First-principles data

Task: estimate the HISS result for InB3As4 in Cm.
Answer: calculated electronic band gap 0.61 eV

Task: estimate the r²SCAN result for intermetallic WNi4 in I4/m, tetragonal (-2% uniaxial strain along [100]).
Answer: cell volume per atom 11.3 Å³ per atom
In experiments on unstrained WNi4 (I4/m), the volume is 11.67 Å³/atom (diffraction).

Q: What does r²SCAN give for the platinum germanide Pt5Ge in P-1, triclinic?
A: The calculated electronic band gap is 0.00 eV.

Q: What does GGA-PBEsol give for intermetallic NiAuSn4 in P4/mmm, tetragonal?
A: The wavenumber of the lowest-lying optical phonon at the Brillouin zone centre (negative if imaginary) is 59.75 cm-1, the phonon-limited in-plane resistivity ρ_ab at 300 K is 13.43 uOhm cm, the phonon-induced electrical resistivity in the c direction at 300 K is 14.03 uOhm cm, the λ_e-ph is 0.482 and the electron mean free path at 300 K is 8.483 nm.

Q: What does DFT-LDA give for intermetallic CaPtCu2 in R3m, rhombohedral?
A: The E_form is -0.32 eV atom⁻¹.

Task: estimate the SevenNet-l3i5 (machine-learned potential) result for TaMoGe2Si2 in Amm2, orthorhombic.
Answer: G_VRH 83.17 GPa, Young's modulus (Voigt–Reuss–Hill average) 215.0 GPa, polycrystalline Poisson's ratio ν (Hill average) 0.292, polycrystalline longitudinal sound velocity 5.664 km s⁻¹, S-wave velocity of the polycrystalline material 3.067 km s⁻¹ and Debye temperature Θ_D from the average sound velocity 413.4 K

Task: estimate the r²SCAN result for intermetallic Ni2InSn in Cmcm, orthorhombic.
Answer: DOS within ~0.2 eV of E_F 0.276 states/eV per atom

Task: estimate the r²SCAN result for intermetallic Zr3Ga in P63/mmc, hexagonal.
Answer: cell volume per atom 20.7 Å³ per atom

Task: estimate the r²SCAN result for ordered Mg0.5Zn0.5O in Cmmm, orthorhombic (+0.5% biaxial strain in the (001) plane).
Answer: cell volume per atom 12.4 Å³ per atom

Q: What does r²SCAN give for intermetallic Rh3CuIn4 in P4/mmm, tetragonal?
A: The ρ_calc is 10.48 g/cm^3, the mean NN distance is 2.774 Å, the a-axis length is 3.194 Å, the lattice constant c is 12.91 Å and the average of the 8 shortest interatomic distances from the In site is 2.776 Å.

Q: What does MACE-MPA-0 (machine-learned potential) give for intermetallic SrLaCo in Cmcm, orthorhombic (remark: without LO-TO splitting)?
A: The highest-frequency Γ mode without LO–TO splitting is 207 cm-1.

Task: estimate the HSE result for Au2HgSiTe4 in I-42m, tetragonal.
Answer: cell volume per atom 30.8 Å³ per atom